Within r²SCAN, the (0 0 1) facet of AsPdS (P2₁3) (d_slab = 11.8 Å) is found to have a mean nearest-neighbour (NN) spacing of 2.333 Å, a slab thickness d between the centres of the outermost atoms of 10.35 Å and a smallest interatomic separation of 2.243 Å. Within LDA, rock-salt ScS (Fm-3m) is found to have a calculated Eg of 0.00 eV. In the lab, it shows a band gap of 0 eV (metallic, no gap).